Calculated properties

PBE run on 1T-tantalum disulfide [P-3m1], atomically thin sheet, 3-layer stack finished: vacuum work function = 5.13 eV; vs measured: TaS2 (P-3m1): work function = 5.2 eV
PBEsol run on CoFe2Mn2 [C2/m], (100) surface, 11.5 Å thick film finished: vacuum work function = 4.16 eV
PBE run on GaHf [P-6m2], (11-20) surface, 6.2 Å thick film finished: vacuum work function = 3.31 eV
PBEsol run on AuHf2 [I4/mmm], (001) surface, 5.8 Å thick film finished: vacuum work function = 4.01 eV
PW91 run on face-centered cubic palladium, (111) surface, 13.4 Å thick film finished: vacuum work function = 5.28 eV; vs measured: work function = 5.67 eV ((111) face, from a review of measurements)
PBE run on delta-hafnium nitride, (110) surface, 4.8 Å thick film finished: vacuum work function = 3.76 eV; vs measured: HfN (Fm-3m): work function = 3.7 eV
PBE run on VCrCl6 [R3], sheet, 1 layer finished: vacuum work function = 5.91 eV
PBEsol run on TaWC [P3m1], (11-20) surface, 7.7 Å film finished: vacuum work function = 4.03 eV
RPBE run on TaScC2 [R-3m], (11-20) surface, 9.5 Å thick film finished: vacuum work function = 3.17 eV
PBEsol run on HfTi2CN2 [Imm2], (010) surface, 4.3 Å thick film finished: vacuum work function = 2.83 eV
PW91 run on CsCl-type RuSi [Pm-3m], (110) surface, 8.3 Å film finished: vacuum work function = 4.77 eV
optB88-vdW run on 4H-niobium diselenide, atomically thin sheet, 2-layer stack finished: vacuum work function = 5.82 eV; vs measured: NbSe2 (P63/mmc): work function = 5.9 eV
PBEsol run on FeSi-type OsSi [P213], (001) surface, 7.2 Å film finished: vacuum work function = 4.94 eV
LDA run on SnGe [Fmmm], (100) surface, 5.5 Å thick film finished: vacuum work function = 4.31 eV
LDA run on NiAs-type CuSn [P6_3/mmc], (10-10) surface, 10.9 Å thick film finished: vacuum work function = 4.44 eV
PBE run on Al5Ga [C2/m], (100) surface, 6.0 Å thick film finished: vacuum work function = 4.21 eV
r2SCAN run on Mo [Im-3m], (110) surface, 4.4 Å film finished: vacuum work function = 4.40 eV; vs measured: work function = 4.95 eV ((110) face)
PBE run on CV2, slab model of the (10-10) surface, ≈10-Å-thick layer finished: vacuum work function = 3.00 eV
PBEsol run on Cr2VS2Te4, atomically thin sheet finished: vacuum work function = 4.73 eV
PBE run on ZnAgLi6 [R-3m], (10-10) surface, 3.9 Å thick film finished: vacuum work function = 2.07 eV
LDA run on delta′-dititanium nitride [I4_1/amd], (001) surface, 8.9 Å thick film finished: vacuum work function = 3.77 eV
r2SCAN run on PdCo2 [P-3m1], (11-20) surface, 6.6 Å thick film finished: vacuum work function = 4.47 eV
HSE06 run on AlGa2NAs2 [Imm2], (010) surface, 5.7 Å thick film (remark: doubtful: the run may have ended in a false, metastable or unconverged electronic or spin state) finished: vacuum work function = 4.43 eV
r2SCAN run on Mo4SSeTe6, neutral Mo vacancy (V_Mo) (next to 2 Mo, 1 S and 5 Te) in a sheet, supercell of 24 atoms finished: vacuum work function = 4.93 eV